First-principles data

* Sc6PdSi2 (No. 157), As substituting for Si (As_Si), 1 in every 6 substituted: DFT (r2SCAN) (remark: doubtful: the cells may differ in a second way, such as a distortion that only some of them made, so their differences needn't come from the stated change) a-axis length 7.350 Å, c-axis lattice parameter 3.932 Å, mean dopant–neighbour distance over the 9 closest atoms 2.917 Å, relative variation of the volume per atom -0.244 %
* Sn3Si6C (No. 44): DFT (r2SCAN) a-axis length 3.913 Å, unit-cell edge length b 3.923 Å, c-axis lattice parameter 28.38 Å, density 4.091 g cm⁻³, mean distance to the closest neighbouring atom 2.344 Å, shortest interatomic distance d_min 2.135 Å
* YAu8Al4 (P-1): DFT (r2SCAN) a-axis length 5.518 Å, unit-cell edge length b 7.006 Å, c-axis lattice parameter 7.006 Å
* Li2BF5 (No. 141): DFT (r2SCAN) a-axis length 5.139 Å, c-axis lattice parameter 11.84 Å
* AmSb (No. 166), Cd substituting for Sb (Cd_Sb), 1 in every 14 substituted: DFT-PBEsol a-axis length 4.426 Å, c-axis lattice parameter 10.77 Å, mean dopant–neighbour distance over the 6 closest atoms 3.263 Å, relative variation of the volume per atom 1.211 %
* PbFe2HfO6 (Amm2): hybrid DFT (HSE06) (remark: not the ground state) a-axis length 6.855 Å, unit-cell edge length b 5.884 Å, c-axis lattice parameter 8.904 Å
* Rb2Sn2O3 (No. 166), Bi substituting for Sn (Bi_Sn), 25% Bi-doped: DFT (r2SCAN) a-axis length 6.117 Å, c-axis lattice parameter 14.93 Å, mean dopant–neighbour distance over the 3 closest atoms 2.142 Å, relative variation of the volume per atom -1.183 %
* Ti3Co (No. 63): DFT (r2SCAN) a-axis length 2.887 Å, unit-cell edge length b 10.01 Å, c-axis lattice parameter 8.473 Å
* NiB (No. 63), C substituting for B (C_B), 12.5% C-doped: DFT (r2SCAN) a-axis length 3.022 Å, unit-cell edge length b 7.238 Å, c-axis lattice parameter 2.906 Å, mean dopant–neighbour distance over the 2 closest atoms 1.586 Å, relative variation of the volume per atom 0.569 %
* Tl2Cr2PbO8 (No. 166): DFT (r2SCAN) a-axis length 5.747 Å, c-axis lattice parameter 21.72 Å
* GaBiO4 (No. 65), S substituting for O (S_O) (next to 1 Bi and 2 Ga), 1 in every 16 substituted: DFT (r2SCAN) a-axis length 6.763 Å, unit-cell edge length b 6.665 Å, c-axis lattice parameter 3.304 Å, relative variation of the volume per atom 4.937 %
* PrAlH6 (No. 166): DFT-PBEsol a-axis length 6.284 Å, c-axis lattice parameter 6.089 Å, density 4.162 g cm⁻³, mean distance to the closest neighbouring atom 1.806 Å, shortest interatomic distance d_min 1.733 Å [experiment: a = 6.411, c = 6.212 Å (powder, diffraction refinement)]